compound & space group & case & functional & cell volume per atom [Å³ per atom] & measured \\
\hline
Sr$_{2}$SiO$_{4}$ & Fddd & - & MACE-MPA-0 (machine-learned potential) & 16 & - \\
Al$_{3}$InP$_{3}$As & Pmm2 & - & GFN1-xTB (tight binding) & 23 & - \\
HgGa$_{4}$Sb$_{4}$S & R3m & - & DFT (r2SCAN) & 28 & - \\
MgZnPb$_{2}$Br$_{8}$ & C2/m & uniaxial [010] strain of -1.5% & PET-MAD-S 1.6+D3(BJ) (machine-learned potential) & 30 & - \\
Ga3AlN3P & P3m1 & - & r²SCAN+SOC & 13 & - \\
TaTiN2 & Cmc21 & - & PET-OMat-S (machine-learned potential) & 10 & - \\
Zr$_{2}$HfS$_{2}$Se$_{4}$ & P3m1 & - & r²SCAN+rVV10 & 25 & - \\
In3GaN4 & I-42m & +1% biaxial strain in the (001) plane & DFT-PBEsol & 14 & - \\
Cs3Ga3Sb2AsH3 & R3 & - & WC & 26 & - \\
Te4As3PCl4 & P3m1 & - & r²SCAN+D3(BJ) & 26 & - \\
CaPbHf2O6 & Imm2 & - & PET-OMAD-S (machine-learned potential) & 13 & - \\
LiF & - & - & PBEsol+D3(BJ) & 8 & volume = 8.17 Å³/atom (diffraction) \\
Cs2NaAsCl6 & Fm-3m & - & DFT (LDA) & 27 & - \\
HIrS$_{2}$ & R3m & - & DFT (r2SCAN) & 17 & - \\
In$_{4}$Se$_{5}$S & Pm & - & PET-MAD-S 1.6 (machine-learned potential) & 27 & - \\
Rb$_{2}$KPdCl$_{5}$F & Cm & - & DFT (r2SCAN) & 27 & - \\
Ba$_{3}$Rh$_{6}$Zn$_{2}$Cd & C2/m & - & HISS & 24 & - \\
Ga$_{4}$P$_{3}$Sb & R3m & - & DFT (r2SCAN) & 22 & - \\
SnTeS$_{4}$ & P2/m & - & PET-MAD-S 1.6+D3(BJ) (machine-learned potential) & 24 & - \\
Ti$_{3}$Ge & Pm$\bar{3}$n & - & PET-OMAD-S (machine-learned potential) & 15 & - \\
cubic BaZrO$_{3}$ & - & - & hybrid DFT (HSE06) & 15 & volume = 14.73 Å³/atom (diffraction) \\
Nb$_{6}$CN$_{2}$ & P$\bar{3}$1m & - & DFT (LDA) & 13 & - \\
CoB & Pnma & - & PET-OMat-S (machine-learned potential) & 8 & volume = 7.86 Å³/atom (diffraction) \\
PdAl & P213 & -1% biaxial strain in the (001) plane & DFT (r2SCAN) & 14 & - \\
Nb$_{6}$WPt & I4/mmm & - & DFT (r2SCAN) & 17 & - \\
CuZn$_{2}$Ga & P4/mmm & - & r²SCAN+SOC & 14 & - \\
SrTiO$_{3}$ & P2$_{1}$/m & - & DFT-PBEsol & 16 & SrTiO3 (Pm-3m): volume = 11.91 Å³/atom (diffraction) \\
Ga$_{2}$AlBP$_{4}$ & P3m1 & - & r²SCAN+SOC & 18 & - \\
312 MAX phase Ti$_{3}$C$_{2}$Ge & - & under biaxial strain of -0.8% in the (0001) plane & DFT (r2SCAN) & 12 & - \\
Y$_{2}$InCu$_{3}$O$_{6}$ & C2/m & at 4 GPa & DFT-PBEsol & 14 & - \\
Ca$_{4}$Cd$_{4}$Si$_{3}$Ge & I4mm & - & PET-OMat-S (machine-learned potential) & 24 & - \\
In$_{2}$TeS & Pmn2$_{1}$ & uniaxial [001] strain of -1% & PET-OMat-S (machine-learned potential) & 31 & - \\